Computed values

lanthanum aluminate (space group I4/mcm), under +4.5% shear between [110] and [001]
functional: PBE0@PBE
theoretical band gap E_g: 6.10 eV
expt.: unstrained LaAlO3 (R-3c): band gap 5.6 eV (single crystal, optical measurement)

In5GaP6 (space group P-4m2)
functional: vdW-DF-cx
volume: 25.3 Å^3/atom

ordered Ga0.5Al0.5As (space group P3m1)
functional: GFN1-xTB (tight binding)
bulk elastic modulus: 61 GPa

Ba2MnCrO6 (space group P4/mmm)
functional: MACE-MPA-0 (machine-learned potential)
lowest Γ-point phonon frequency excluding acoustic modes (imaginary reported as negative): -193.7 cm-1

dicobalt silicide (space group P63/mmc)
functional: PBE
remark: doubtful: it includes the strain energy of another functional's geometry
ΔE_f: -0.27 eV/atom
expt.: Co2Si (Pnma): formation enthalpy -115 kJ/mol (298 K)

2H delafossite copper gallium oxide, (11-20) plane strained biaxially by +1%
functional: LDA
volume: 10.7 Å^3/atom
expt.: unstrained CuGaO2 (R-3m): volume 11.32 Å³/atom (diffraction)

Ag3Au (space group Cmmm), constrained to the Ag3In lattice
functional: PBE
remark: doubtful
mean carrier speed at the Fermi energy: 12.88 10⁵ m/s

wurtzite gallium arsenide, (0001) plane strained biaxially by -2.4%
functional: Tersoff (force field)
lowest Γ-point phonon frequency excluding acoustic modes (imaginary reported as negative): 87.94 cm-1